Ga2Al5P4As3 (R3m) / MN15 / calculated band gap 3.09 eV
In2Ni3As (R-3m), with the lattice vectors of Mg2Ni3As / HSE / calculated band gap 0.00 eV
TaPd7 (C2/m) / r²SCAN / calculated band gap 0.00 eV
SnSe2 (R-3m), +3% uniaxial strain along [11-20] / rVV10 (remark: doubtful: the gap is so narrow that the bands may be crossed or inverted) / calculated band gap 0.14 eV; vs measured: unstrained SnSe2 (P-3m1): band gap = 1.31 eV (indirect absorption edge at 5-300 K)
K2In2S3Te (C2), -1% equibiaxial strain in (010) / HSE / calculated band gap 2.81 eV
ScIn2YN4 (Pmm2), with the lattice vectors of ScGa2YN4 / WC / calculated band gap 1.12 eV
SiO2 (C2/m) / HSE / calculated band gap 8.00 eV; vs measured: SiO2 (quartz, P3121): band gap = 9.0 eV (approximate)
Ga2AlPAs2 (Imm2), -2% equibiaxial strain in (010) / HSE06@PBE / calculated band gap 1.71 eV
PdPt2Sb2 (R-3m) / r²SCAN / calculated band gap 0.00 eV
InGe2Te3 (Immm), -1.5% equibiaxial strain in (001) / DFT-LDA / calculated band gap 0.00 eV
Ge3SeTe2 (Immm) / GW (G0W0 from r2SCAN) / calculated band gap 0.18 eV
CdSiP2 (I-42d), -2.4% uniaxial strain along [110] / HSE / calculated band gap 2.10 eV; vs measured: unstrained CdSiP2 (chalcopyrite, I-42d): band gap = 2.2 eV (298 K)
MgLa2SiSe6 (R-3) / HSE / calculated band gap 1.32 eV
La4PdO8 (Cmmm) / GW (G0W0 from r2SCAN) / calculated band gap 3.12 eV
AlB4N5 (I-4), ε_[001] = +1.5%, uniaxial / HSE / calculated band gap 5.19 eV
InAl3P2As2 (Cmm2) / DD-RSH-CAM / calculated band gap 2.00 eV
wurtzite CdS (P63mc), -1% equibiaxial strain in (10-10) / HSE06@PBE / calculated band gap 2.13 eV; vs measured: unstrained CdS (greenockite, P63mc): band gap = 2.4 eV
MoSbF6 (P-3) / HSE (remark: not the ground state; doubtful: the cells may be in different spin or electronic states, so their differences needn't come from the stated change) / calculated band gap 2.97 eV
SiCl3 (R-3) / DD-r2SCANH / calculated band gap 8.53 eV
C4H16Cl6N2Pt (Immm), ε_[100] = -2.4%, uniaxial / mBEEF / calculated band gap 2.44 eV
Pb2Hg3SeTe4 (I4mm) / GGA-PBEsol / calculated band gap 0.00 eV
CoPtPdSi3 (P4mm) / DFT-LDA / calculated band gap 0.00 eV
hcp Fe (P63/mmc), +2% uniaxial strain along [1-100] / GGA-PBEsol / calculated band gap 0.00 eV; vs measured: unstrained Fe (Im-3m): band gap = 0 eV (a metal, no gap)
MnRuRhGa (R3m), pressure: 3 GPa / HSE / calculated band gap 0.00 eV
CsK2I3 (P-3m1) / GW (G0W0 from r2SCAN) / calculated band gap 6.38 eV
AgGa4AlSe8 (P-42m) / HSE03 / calculated band gap 1.28 eV
Ti10ON (P-1), ε_[001] = +2%, uniaxial / r²SCAN / calculated band gap 0.00 eV
NiMoF6 (R-3) / HSE / calculated band gap 2.31 eV
In2GaAs3 (C2/m), at 1 GPa / r²SCAN / calculated band gap 0.00 eV
B19 VPt (Pmma), +1.2% uniaxial strain along [100] / GGA-PBEsol / calculated band gap 0.00 eV
C4H5NO4Se (P-1) / HSE06+D3(BJ) / calculated band gap 4.74 eV
ordered Ir2Te1.25S1.75 (P1), +2.4% equibiaxial strain in (001) / HSE / calculated band gap 0.51 eV